DFT (PBEsol) predicts that ScN (P-6m2, #187) has an average volume per atom of 11.5 A^3/atom. As measured, ScN (Fm-3m) has a volume of 11.39 Å³/atom (diffraction).
r²SCAN+rVV10 gives Cr2Co (Fd-3m, #227) (under biaxial strain of -1.5% in the (111) plane) an average volume per atom of 10.9 A^3/atom.
HSE06+BSE predicts that LiO (Pnma, #62) has a lowest direct exciton binding energy of 3.410 eV.
DFT (PBEsol) gives Mo3Al (Cmcm, #63) (remark: without LO-TO splitting) a highest phonon wavenumber at q = 0 (without LO–TO splitting) of 352 1/cm.